Simulation summary

SOGGA run on Cs₂CeI₅Br (space group Cm) finished: volume = 42.7 Å³/atom
r2SCAN run on Mg₃TiZn₈ (space group P3m1) finished: density of states within about 0.4 eV of the Fermi level = 0.468 states/eV per atom
r2SCAN run on LiNi₂IO₆ (space group R3), neutral Li-site vacancy, 40-atom cell finished: mean outward shift of the defect site's first shell of neighbours = 0.076 Å, largest shift of a host atom = 0.100 Å
PBEsol run on CsGaSe₂ (space group C2/c), neutral Cs-site vacancy, 32-atom cell finished: theoretical widest gap near the Fermi level = 2.514 eV, theoretical gap between filled and empty levels = 0.000 eV
r2SCAN run on gadolinium pyrogermanate (space group P1) finished: largest spin moment on one atom = 6.934 μB
r2SCAN run on TiSnS₄ (space group Pnc2), In substituting for Sn, 1 in 4 finished: substitution energy = 0.00 eV
PET-OMat-S (machine-learned potential) run on MgPdGa (space group P6̄m2), neutral Ga antisite on the Pd site, 36-atom cell, from the pure elements finished: formation energy = 1.32 eV
HISS run on YFe₄Si₂ (space group P4₂/mnm) finished: magnetic moment = 1.48 μB/atom
PBEsol run on CaGaAl₂ (space group Pnma) finished: density of states within about 0.4 eV of the Fermi level = 0.344 states/eV per atom
HISS run on CaAl₂Se₄, (100) film, about 7 Å thick (on the ordered crystal's own axes) finished: ionization potential = 7.21 eV
HSE06 run on SnSSe, sheet finished: lattice constant a = 6.478 Å, lattice constant b = 7.485 Å, height between the outermost atoms = 3.164 Å
LDA run on PuOs2Si2 (space group I4/mmm), (100) surface, 4.1 Å film (remark: doubtful: the result may have an error that comes from the set-up or the analysis) finished: largest spin moment on one atom = 4.534 μB
HSE12s run on WV₃Se₈, neutral Se-site vacancy (site 3 of 4) in a sheet, 36-atom cell finished: net spin moment of the cell = 9.995 μB, largest spin moment on one atom = 1.576 μB
r²SCAN0 run on Mg₂CoWO₆ (space group R3) finished: theoretical widest gap near the Fermi level = 4.744 eV, theoretical gap between filled and empty levels = 4.744 eV, largest spin moment on one atom = 2.691 μB
HSE06 run on thallium(III) fluoride(010) (space group Pnma), 3.5 Å film finished: electron affinity = 6.63 eV
HLE16 run on BaCuBiTe₃(010) (space group P2₁/m), 4.4 Å film finished: electron affinity = 3.86 eV
rev-vdW-DF2 run on MgScGa (space group P31m), neutral Mg-site vacancy, 27-atom cell finished: density of states within about 0.4 eV of the Fermi level = 0.487 states/eV per atom
SG4 run on Li2YO6I (space group R-3), (11-20) surface, 10.3 Å film finished: theoretical smallest direct gap = 1.584 eV
B3LYP run on chalcopyrite zinc tin arsenide, Mn substituting for Sn, 1 in 10 (remark: doubtful) finished: theoretical widest gap near the Fermi level = 0.608 eV [observed: undoped ZnSnAs2 (I-42d): band gap = 0.7 eV (polycrystal, thermal gap from Arrhenius slope of high-temperature conductivity)]
HSE06 run on Sn₃PtS₄Se₄ (space group P3m1), Ga substituting for Sn (site 1 of 3), 1 in 9 finished: theoretical gap between filled and empty levels = 0.000 eV
r2SCAN run on LiCu₂Si (space group Fm3̄m), Cd substituting for Cu, 1 in 16 finished: density of states within about 0.4 eV of the Fermi level = 0.206 states/eV per atom
LDA (VWN) run on Mg₃SnSTe₂Se (space group Cm) (remark: doubtful: it includes the strain energy of another functional's geometry) finished: energy of mixing from Mg3SnSSe3 and Mg3SnSTe3 in the Cm structure = 20.24 meV/atom
LDA run on Ir₈Co (space group I4/mmm) finished: density of states within about 0.2 eV of the Fermi level = 1.027 states/eV per atom
PBEsol run on La2Cu2Ga (space group Immm) (remark: without LO-TO splitting) finished: highest zone-center phonon = 188 cm-1
r2SCAN run on CrCo4 (space group C2/m), neutral Co vacancy, 30-atom cell (remark: doubtful: the cells may be in different spin or electronic states, so their differences needn't come from the stated change) finished: density of states within about 0.4 eV of the Fermi level = 0.948 states/eV per atom, spin polarisation near the Fermi level = -34.73 %, net spin moment of the cell = 37.3 μB, largest spin moment on one atom = 2.772 μB
LDA run on NaIBr2 (space group P63/mmc), (11-20) surface, 6.9 Å film (remark: doubtful: it includes the strain energy of another functional's geometry) finished: surface energy = 0.19 J/m2
r2SCAN run on Ag₁₄GaSn (space group Amm2), neutral Ag-site vacancy (site 6 of 7), 32-atom cell finished: density of states within about 0.4 eV of the Fermi level = 0.274 states/eV per atom
PET-MAD-S 1.6 (machine-learned potential) run on RbNaPb₂Sb₂ (space group Cm) finished: volume = 36.6 Å³/atom
SG4 run on GeSi₅C₅Sn (space group Pm), Sb substituting for Sn, 1 in 4 finished: density of states within about 0.4 eV of the Fermi level = 0.105 states/eV per atom
TM run on Pb₂CdSn₂S₅ (space group C2/m), neutral interstitial S, 30-atom cell, from the pure elements (remark: doubtful: it includes the strain energy of another functional's geometry) finished: formation energy = 0.76 eV
r2SCAN run on CaCrF₅ (space group C2/m), Ni substituting for Cr (site 1 of 2), 1 in 4 finished: substitution energy = 4.51 eV
PET-MAD-S 1.6 (machine-learned potential) run on CsRbHgF₆ (space group P3m1), neutral interstitial Cs, 27-atom cell, from the pure elements finished: formation energy = -2.61 eV